DFT results

Compound	Symmetry	Method	Volume [Å³ per atom]	experimental value
Ag4InGa4	P42/nmc, tetragonal	r2SCAN	19	-
V3TeCl7	P3m1, trigonal	r²SCAN+U+rVV10	24	-
Rb3CoRh2Se6	C2/m, monoclinic	r2SCAN	24	-
Ag3Mn3TiS8	R-3m	r2SCAN	18	-
RbAc(HF2)2F2	C2/c, monoclinic	r2SCAN	14	-
SrZrAs2	R-3m, rhombohedral	r²SCAN+rVV10	25	-
Tl3La2DyTe6	C2/m, monoclinic	r²SCAN+rVV10	36	-
Sr11Ge4N6	P4/nbm, tetragonal	r2SCAN	24	volume 23.56 Å³/atom (173 K, diffraction)
Rb2BaCd2Se4	C2/m	r²SCAN+rVV10	33	-
K2Hg3Ge2S8	Aea2	r²SCAN+rVV10	25	volume 25.17 Å³/atom (293 K, diffraction)
Li3CdSi	Cmcm, orthorhombic	r2SCAN	16	-
KSrNpO4	I4mm	r2SCAN	17	-